Within DFT-r2SCAN, YPSe (Cm) is found to have a lattice parameter a of 5.413 angstrom, a b lattice parameter of 17.51 angstrom and a c of 3.746 angstrom.

Ba2Sr2P2O (I4/mmm) was studied in DFT-HSE06, where its lattice parameter a equals 4.871 angstrom, its c equals 16.75 angstrom, its crystal density equals 4.410 g/cm^3, its avg. NN distance r_NN equals 2.809 angstrom and its mean separation ⟨d⟩ between strontium and its 2 closest neighbors equals 2.436 angstrom.

UVC2 (Pnma) was studied in DFT-r2SCAN, where its lattice parameter a equals 5.550 angstrom, its b lattice parameter equals 3.192 angstrom and its c equals 10.74 angstrom. In experiments on UVC2 (Pnma), a = 5.523, b = 3.25, c = 10.714 Å (on the paper's own axes).

The Ca_Mg defect (site 1 of 2) in Mg3VO4 (Cmmm) (1/12 substitution) was studied in DFT-r2SCAN, where its lattice parameter a equals 6.063 angstrom, its b lattice parameter equals 8.576 angstrom, its c equals 3.005 angstrom, its average nearest-neighbor distance at the 6-coordinate dopant site equals 2.206 angstrom and its change in cell volume per atom equals 3.241 %.